DFT results

DFT-PBEsol run on RbLiTa2O6 (R32) finished: cell volume per atom = 12 Å^3/atom
MACE-MPA-0 (machine-learned potential) run on PdNiGeSi (Pmn21), (001)-plane biaxial strain: -2% finished: cell volume per atom = 14 Å^3/atom
DFT-PBEsol run on HfZrN (Cmmm), (100)-plane biaxial strain: -2.4% finished: cell volume per atom = 15 Å^3/atom
SevenNet-0 (machine-learned potential) run on SnSi3Ge4 (I-42m) finished: cell volume per atom = 23 Å^3/atom
DFT-PBE run on InGa2B3N6 (P3m1) finished: cell volume per atom = 9 Å^3/atom
PBE+D3(BJ) run on NbSSe (P-6m2), uniaxial strain ∥ [0001]: +3% finished: cell volume per atom = 20 Å^3/atom
EAM (force field) run on Cu2Al3 (P-3m1) finished: cell volume per atom = 16 Å^3/atom
MACE-MPA-0 (machine-learned potential) run on RbLaSn2O6 (I-42m) finished: cell volume per atom = 14 Å^3/atom
PBEsol+D3(BJ) run on wurtzite GaAs (P63mc) finished: cell volume per atom = 23 Å^3/atom; vs experiment: GaAs (F-43m): volume = 22.59 Å³/atom (diffraction)
SevenNet-l3i5+D3(BJ) (machine-learned potential) run on In3GaSe3S (P3m1), (0001)-plane biaxial strain: -0.75% finished: cell volume per atom = 27 Å^3/atom
SevenNet-l3i5+D3(BJ) (machine-learned potential) run on willemite-II Si3N4 finished: cell volume per atom = 10 Å^3/atom; vs experiment: Si3N4 (P63/m): volume = 10.40 Å³/atom (295 K, diffraction)
DFT-r2SCAN run on damiaoite (PtIn2) finished: cell volume per atom = 22 Å^3/atom; vs experiment: volume = 21.37 Å³/atom (diffraction)
DFT-PBEsol run on MgZnO2 (Pm) finished: cell volume per atom = 12 Å^3/atom
DFT-PBEsol run on BaLaAl2Ge2 (Pmm2) finished: cell volume per atom = 25 Å^3/atom
PET-OMat-S (machine-learned potential) run on brunogeierite (GeFe2O4) finished: cell volume per atom = 11 Å^3/atom; vs experiment: volume = 10.63 Å³/atom (diffraction)
GFN1-xTB (tight binding) run on Al5P2As3 (Cm) finished: cell volume per atom = 21 Å^3/atom
PET-OMat-S (machine-learned potential) run on CoPt3GeSi3 (Pm), uniaxial strain ∥ [100]: -0.75% finished: cell volume per atom = 15 Å^3/atom
DFT-PBEsol run on W3Mo5N8 (P-3m1), at p = 3 GPa finished: cell volume per atom = 10 Å^3/atom
DFT-PBE run on Mn (Fm-3m), at p = 8 GPa (remark: doubtful) finished: cell volume per atom = 11 Å^3/atom; vs experiment: Mn (I-43m) at ambient pressure: volume = 12.21 Å³/atom (298 K, diffraction)
DFT-r2SCAN run on YGa2 (P6/mmm), uniaxial strain ∥ [0001]: +3% finished: cell volume per atom = 21 Å^3/atom; vs experiment: unstrained YGa2 (P6/mmm): volume = 21.10 Å³/atom (diffraction)
DFT-PBE run on Be2Mo (Fd-3m), at p = 9 GPa finished: cell volume per atom = 10 Å^3/atom
PET-MAD-S 1.6 (machine-learned potential) run on CrN (P-6m2) finished: cell volume per atom = 8 Å^3/atom; vs experiment: CrN (Fm-3m): volume = 8.92 Å³/atom (diffraction)
PET-MAD-S 1.6 (machine-learned potential) run on Pb2Hg3SeTe4 (Imm2) finished: cell volume per atom = 37 Å^3/atom
DFT-r2SCAN run on RuPt (P-6m2), (11-20)-plane biaxial strain: +3% finished: cell volume per atom = 15 Å^3/atom
GFN1-xTB (tight binding) run on GaAl3As4 (Pm) finished: cell volume per atom = 22 Å^3/atom
DFT-PBE run on BaIn2SbP (P63mc) finished: cell volume per atom = 33 Å^3/atom
PBE+D3(BJ) run on V2WMoS8 (Pmm2), (010)-plane biaxial strain: +0.75% finished: cell volume per atom = 17 Å^3/atom
SevenNet-l3i5 (machine-learned potential) run on LaPd5 (P6/mmm) finished: cell volume per atom = 19 Å^3/atom; vs experiment: volume = 17.97 Å³/atom (diffraction)
DFT-PBEsol run on zincblende CdTe, (110)-plane biaxial strain: -1% finished: cell volume per atom = 34 Å^3/atom; vs experiment: unstrained CdTe (F-43m): volume = 34.01 Å³/atom (diffraction)
PET-OMAD-S (machine-learned potential) run on Li2PbNAs (P4/mmm) finished: cell volume per atom = 16 Å^3/atom
DFT-PBE run on BaCaSb4 (Pm), +0.8% biaxial strain in the (001) plane finished: cell volume per atom = 33 Å^3/atom
DFT (LDA) run on BaHfO2S (P4/mmm), at p = 3 GPa finished: cell volume per atom = 17 Å^3/atom